First-principles data

Cu2Ge2Se2TeS in Pm; rVV10; mean atomic volume: 21.1 Å³/atom
TaNbMo3 in R3m, rhombohedral, ε_[1-100] = +3.6%, uniaxial; PET-OMat-S (machine-learned potential); energy relative to the unstrained structure: 11.87 meV per atom; uniaxial stress (tension positive): 6.081 GPa
silver(I,III) oxide in P21/c, monoclinic; DFT-PBE; mean atomic volume: 14.3 Å³/atom [measured: volume = 13.33 Å³/atom (diffraction)]
Ti3Nb3Al2C4 in P3m1; PET-MAD-S 1.6 (machine-learned potential); lowest zone-center optical phonon frequency (negative if imaginary): 76.76 cm^-1
ordered MoS0.25Se1.75 in P3m1, trigonal, +1.6% biaxial strain in (0001), no Poisson relaxation; PBE+D3(BJ); conduction-band effective mass: 0.68 mₑ
ordered Si0.5Ge2.5N4 in I-4, tetragonal, +1% (001) biaxial strain; DFT-PBE; energy relative to the unstrained structure: 1.799 meV per atom; mean in-plane stress σ_∥ (positive = tensile): 2.684 GPa
CdI2-type tin diselenide, +3% biaxial strain in (0001), no Poisson relaxation; SevenNet-0+D3(BJ) (machine-learned potential); lowest zone-center optical phonon frequency (negative if imaginary): 113.7 cm^-1
GaAlPAs in Pmm2, -2.4% uniaxial strain along [010], other dimensions held; rSCAN; direction-averaged hole mass m_h (harmonic mean): 0.248 mₑ; energy relative to the unstrained structure: 6.498 meV per atom; uniaxial stress (tension positive): -4.068 GPa
TiWAl2 in I4/mmm, tetragonal; PET-OMat-S (machine-learned potential); C11: 152.4 GPa; C12: 188.6 GPa; C13: 117.6 GPa; C33: 206.9 GPa; C44: 102.0 GPa
Ba2HfPbO6 in P4/mmm; DFT-PBE; theoretical density: 8.064 g/cm^3; average nearest-neighbor distance ⟨d_NN⟩: 2.286 Å; cell parameter a: 4.272 Å; c-axis lattice parameter: 8.533 Å; average Hf-site bond length (6 nearest neighbors): 2.111 Å
PtPd2NiGe2 in P-4m2, tetragonal; LAK; mean atomic volume: 15.5 Å³/atom
ordered PbS0.5Se0.5, 2D sheet, +1.5% in-plane biaxial strain; PBE0@PBE; theoretical electronic band gap: 2.42 eV